DFT results

tetragonal La3Ni2O7
functional: r2SCAN+rVV10
density of states within about 0.4 eV of the Fermi level: 0.097 states/eV per atom
spin polarisation near the Fermi level: 97.13 %
largest spin moment on one atom: 1.338 μB
experimental value: La3Ni2O7 (Cmcm): ordered moment = 0.66 μB (powder, for Ni, 4 K, muon spin rotation)

V2Sn3S6Se4 (space group P3m1)
functional: TM
remark: doubtful: the average over energy may be far from the value at the Fermi level itself, and can even change the other way
density of states within about 0.4 eV of the Fermi level: 0.375 states/eV per atom

Hf4TeS (space group Amm2)
functional: r²SCAN
density of states within about 0.4 eV of the Fermi level: 0.420 states/eV per atom
energy relative to the P-6m2 order with 0% unlike pairs: 38.07 meV/atom

Pd4Mg3Al (space group P4/mmm), P4/mmm-type order, 50% pairs of dissimilar atoms
functional: AM05
density of states within about 0.4 eV of the Fermi level: 0.364 states/eV per atom